Simulation summary

[HSEsol] zinc aluminate spinel in Fd-3m: isotropic shear modulus = 113 GPa, isotropic Young's modulus = 291 GPa, isotropic Poisson's ratio = 0.282, elastic constant C11 = 318 GPa, elastic constant C12 = 174 GPa, elastic constant C13 = 174 GPa; vs experimental value: shear modulus = 95.1 GPa (gahnite, Voigt-Reuss-Hill average, Brillouin scattering), Young's modulus = 230 GPa (ceramic), C11 = 295 GPa (spinel, single crystal, 298 K, Brillouin scattering), C12 = 163 GPa (spinel, single crystal, 298 K, Brillouin scattering)
[SCAN] fluorite-type Ga2Au: isotropic shear modulus = 24.9 GPa, isotropic Young's modulus = 68.8 GPa, isotropic Poisson's ratio = 0.384, elastic constant C11 = 123 GPa, elastic constant C12 = 86.5 GPa, elastic constant C13 = 86.5 GPa
[B3LYP] rock-salt magnesium sulphide: isotropic shear modulus = 51.8 GPa, isotropic Young's modulus = 126 GPa, isotropic Poisson's ratio = 0.218, elastic constant C11 = 131 GPa, elastic constant C12 = 46.3 GPa, elastic constant C13 = 46.3 GPa
[r2SCAN0] rock-salt potassium fluoride: isotropic shear modulus = 18.8 GPa, isotropic Young's modulus = 48.1 GPa, isotropic Poisson's ratio = 0.281, elastic constant C11 = 79.5 GPa, elastic constant C12 = 15.0 GPa, elastic constant C13 = 15.0 GPa; vs experimental value: shear modulus = 16 GPa, Young's modulus = 41 GPa, Poisson's ratio = 0.28, C11 = 64.9 GPa (single crystal, 300 K), C12 = 14.9 GPa (rock salt, single crystal)
[PBE+D3] cubic zirconium tungstate in P213 (remark: D3 may have made this false): isotropic shear modulus = 30.0 GPa, isotropic Young's modulus = 80.9 GPa, isotropic Poisson's ratio = 0.350, elastic constant C11 = 140 GPa, elastic constant C12 = 65.0 GPa, elastic constant C13 = 65.0 GPa; vs experimental value: C11 = 127.6 GPa (alpha, cubic, single crystal, 300 K, pulse-echo ultrasound), C12 = 75.5 GPa (0 K, resonant ultrasound)
[r2SCAN] ZnWO4 in P2/c: isotropic shear modulus = 55.3 GPa, isotropic Young's modulus = 149 GPa, isotropic Poisson's ratio = 0.346, elastic constant C11 = 243 GPa, elastic constant C12 = 111 GPa, elastic constant C13 = 125 GPa
[optB86b-vdW] huntite-type gadolinium iron borate: isotropic shear modulus = 46.9 GPa, isotropic Young's modulus = 129 GPa, isotropic Poisson's ratio = 0.371, elastic constant C11 = 298 GPa, elastic constant C12 = 181 GPa, elastic constant C13 = 103 GPa
[r2SCAN+rVV10] Cr3Si-type V3Ge: isotropic shear modulus = 67.7 GPa, isotropic Young's modulus = 183 GPa, isotropic Poisson's ratio = 0.349, elastic constant C11 = 302 GPa, elastic constant C12 = 151 GPa, elastic constant C13 = 151 GPa; vs experimental value: C11 = 297 GPa, C12 = 104.2 GPa (single crystal, 300 K, ultrasonic pulse technique)
[r2SCAN+rVV10] η-TiNi3 in P63/mmc: isotropic shear modulus = 111 GPa, isotropic Young's modulus = 286 GPa, isotropic Poisson's ratio = 0.284, elastic constant C11 = 381 GPa, elastic constant C12 = 152 GPa, elastic constant C13 = 127 GPa
[LAK] C15 yttrium dialuminide: isotropic shear modulus = 69.7 GPa, isotropic Young's modulus = 165 GPa, isotropic Poisson's ratio = 0.185, elastic constant C11 = 195 GPa, elastic constant C12 = 34.1 GPa, elastic constant C13 = 34.1 GPa; vs experimental value: C11 = 171 GPa
[optB86b-vdW] Cu2Y in Imma: isotropic shear modulus = 23.1 GPa, isotropic Young's modulus = 63.9 GPa, isotropic Poisson's ratio = 0.382, elastic constant C11 = 137 GPa, elastic constant C12 = 63.4 GPa, elastic constant C13 = 94.3 GPa
[r2SCAN+rVV10] niobium iron antimonide half-Heusler: isotropic shear modulus = 91.2 GPa, isotropic Young's modulus = 235 GPa, isotropic Poisson's ratio = 0.287, elastic constant C11 = 351 GPa, elastic constant C12 = 100 GPa, elastic constant C13 = 100 GPa
[r2SCAN+D3] chalcopyrite silver gallium diselenide: isotropic shear modulus = 15.8 GPa, isotropic Young's modulus = 43.5 GPa, isotropic Poisson's ratio = 0.379, elastic constant C11 = 79.0 GPa, elastic constant C12 = 52.4 GPa, elastic constant C13 = 52.6 GPa; vs experimental value: C11 = 80.1 GPa (inelastic neutron scattering), C12 = 51.6 GPa (inelastic neutron scattering), C13 = 52.6 GPa (inelastic neutron scattering)
[rev-vdW-DF2] BiMn2O5 in Pbam: isotropic shear modulus = 72.2 GPa, isotropic Young's modulus = 186 GPa, isotropic Poisson's ratio = 0.291, elastic constant C11 = 173 GPa, elastic constant C12 = 107 GPa, elastic constant C13 = 95.7 GPa
[PBEsol] rock-salt europium(II) selenide in Fm-3m: isotropic shear modulus = 36.1 GPa, isotropic Young's modulus = 87.5 GPa, isotropic Poisson's ratio = 0.213, elastic constant C11 = 139 GPa, elastic constant C12 = 6.9 GPa, elastic constant C13 = 6.9 GPa; vs experimental value: C11 = 116 GPa (cubic, 77 K), C12 = 12 GPa (cubic, 77 K)
[optB86b-vdW] Ni3Sn4 in C2/m: isotropic shear modulus = 50.4 GPa, isotropic Young's modulus = 131 GPa, isotropic Poisson's ratio = 0.295, elastic constant C11 = 187 GPa, elastic constant C12 = 70.0 GPa, elastic constant C13 = 65.1 GPa; vs experimental value: shear modulus = 45 GPa, Young's modulus = 133.3 GPa (monoclinic), Poisson's ratio = 0.33 (static compression test)
[r2SCAN+rVV10] dilithium tetraborate in I41cd: isotropic shear modulus = 47.6 GPa, isotropic Young's modulus = 106 GPa, isotropic Poisson's ratio = 0.111, elastic constant C11 = 140 GPa, elastic constant C12 = -5.3 GPa, elastic constant C13 = 27.9 GPa; vs experimental value: C11 = 130.9 GPa (tetragonal), C12 = 8.9 GPa (single crystal, 298 K, plate resonance), C13 = 33.5 GPa (tetragonal (4mm), single crystal)
[vdW-DF2] AlNb4C3 MAX phase: isotropic shear modulus = 127 GPa, isotropic Young's modulus = 312 GPa, isotropic Poisson's ratio = 0.225, elastic constant C11 = 366 GPa, elastic constant C12 = 107 GPa, elastic constant C13 = 115 GPa; vs experimental value: shear modulus = 127 GPa, Young's modulus = 306 GPa, Poisson's ratio = 0.2 (413 MAX phase)
[PBE0] sellaite (magnesium fluoride): isotropic shear modulus = 54.1 GPa, isotropic Young's modulus = 138 GPa, isotropic Poisson's ratio = 0.272, elastic constant C11 = 139 GPa, elastic constant C12 = 88.0 GPa, elastic constant C13 = 62.9 GPa; vs experimental value: shear modulus = 54.7 GPa, Young's modulus = 137 GPa, Poisson's ratio = 0.28 (298 K), C11 = 138 GPa (single crystal), C12 = 88 GPa (single crystal), C13 = 62 GPa (single crystal)
[r2SCAN+D4] chalcopyrite copper gallium selenide: isotropic shear modulus = 32.4 GPa, isotropic Young's modulus = 84.6 GPa, isotropic Poisson's ratio = 0.306, elastic constant C11 = 99.3 GPa, elastic constant C12 = 58.7 GPa, elastic constant C13 = 59.5 GPa
[r2SCAN+D4] titanite-type CaSi2O5 in C2/c: isotropic shear modulus = 73.7 GPa, isotropic Young's modulus = 195 GPa, isotropic Poisson's ratio = 0.323, elastic constant C11 = 282 GPa, elastic constant C12 = 93.0 GPa, elastic constant C13 = 97.3 GPa
[B3LYP] skutterudite iridium triarsenide: isotropic shear modulus = 93.2 GPa, isotropic Young's modulus = 225 GPa, isotropic Poisson's ratio = 0.207, elastic constant C11 = 261 GPa, elastic constant C12 = 61.6 GPa, elastic constant C13 = 61.6 GPa
[PBE] rhombohedral perovskite praseodymium aluminate: isotropic shear modulus = 115 GPa, isotropic Young's modulus = 286 GPa, isotropic Poisson's ratio = 0.241, elastic constant C11 = 342 GPa, elastic constant C12 = 121 GPa, elastic constant C13 = 86.8 GPa
[r2SCAN0] wolframite indium niobate: isotropic shear modulus = 75.2 GPa, isotropic Young's modulus = 200 GPa, isotropic Poisson's ratio = 0.332, elastic constant C11 = 296 GPa, elastic constant C12 = 164 GPa, elastic constant C13 = 169 GPa
[vdW-DF3-opt2] cubic Laves phase Cr2Nb: isotropic shear modulus = 58.9 GPa, isotropic Young's modulus = 163 GPa, isotropic Poisson's ratio = 0.387, elastic constant C11 = 309 GPa, elastic constant C12 = 207 GPa, elastic constant C13 = 207 GPa; vs experimental value: shear modulus = 79.6 GPa (experiment quoted from Chu et al. 1995), Young's modulus = 214.1 GPa (experiment quoted from Chu et al. 1995), Poisson's ratio = 0.34 (experiment quoted from Chu et al. 1995)
[AM05] 2H-zinc(II) sulfide: isotropic shear modulus = 34.9 GPa, isotropic Young's modulus = 90.7 GPa, isotropic Poisson's ratio = 0.299, elastic constant C11 = 124 GPa, elastic constant C12 = 55.7 GPa, elastic constant C13 = 42.4 GPa; vs experimental value: shear modulus = 33.3 GPa (single crystal), Young's modulus = 87.3 GPa (single crystal), Poisson's ratio = 0.31 (single crystal), C11 = 131.2 GPa, C12 = 66.3 GPa, C13 = 50.9 GPa
[vdW-DF2] C15 Fe2Zr in Fd-3m: isotropic shear modulus = 52.9 GPa, isotropic Young's modulus = 140 GPa, isotropic Poisson's ratio = 0.326, elastic constant C11 = 186 GPa, elastic constant C12 = 109 GPa, elastic constant C13 = 109 GPa; vs experimental value: shear modulus = 75.6 GPa (longitudinal and transverse sound velocities), Young's modulus = 186 GPa (polycrystal, sound velocities), Poisson's ratio = 0.26 (polycrystal, derived from the sound-velocity E and G of Okada et al.)
[vdW-DF2] rhombohedral Bi2Se3 in R-3m: isotropic shear modulus = 15.3 GPa, isotropic Young's modulus = 38.3 GPa, isotropic Poisson's ratio = 0.255, elastic constant C11 = 66.7 GPa, elastic constant C12 = 19.0 GPa, elastic constant C13 = 14.6 GPa; vs experimental value: Bi2Se3 (R-3m): Young's modulus = 70 GPa (film, on c-plane sapphire, approximate, Berkovich nanoindentation)
[r2SCAN0] B2 TiNi in Pm-3m: isotropic shear modulus = 100 GPa, isotropic Young's modulus = 247 GPa, isotropic Poisson's ratio = 0.233, elastic constant C11 = 245 GPa, elastic constant C12 = 109 GPa, elastic constant C13 = 109 GPa; vs experimental value: Young's modulus = 83 GPa (austenite, approximate), Poisson's ratio = 0.33 (austenite), C11 = 180 GPa (B2), C12 = 150 GPa (B2); TiNi (phase not stated): shear modulus = 27 GPa (parent (austenite) phase)
[PBE+D3] khatyrkite (copper dialuminide): isotropic shear modulus = 44.5 GPa, isotropic Young's modulus = 118 GPa, isotropic Poisson's ratio = 0.325, elastic constant C11 = 190 GPa, elastic constant C12 = 83.0 GPa, elastic constant C13 = 65.1 GPa; vs experimental value: shear modulus = 41.4 GPa (4.2 K, ultrasonic pulse-echo), Young's modulus = 109.9 GPa (theta phase, 4.2 K, pulse-echo-overlap ultrasound), Poisson's ratio = 0.34 (4.2 K, ultrasonic pulse-echo)
[r2SCAN] CaB3O3(OH)5·4H2O in P21/c: isotropic shear modulus = 15.0 GPa, isotropic Young's modulus = 38.7 GPa, isotropic Poisson's ratio = 0.295, elastic constant C11 = 59.7 GPa, elastic constant C12 = 18.8 GPa, elastic constant C13 = 18.0 GPa
[SCAN] cubic Laves phase LaAl2 in Fd-3m: isotropic shear modulus = 46.5 GPa, isotropic Young's modulus = 114 GPa, isotropic Poisson's ratio = 0.228, elastic constant C11 = 146 GPa, elastic constant C12 = 31.8 GPa, elastic constant C13 = 31.8 GPa; vs experimental value: C11 = 144 GPa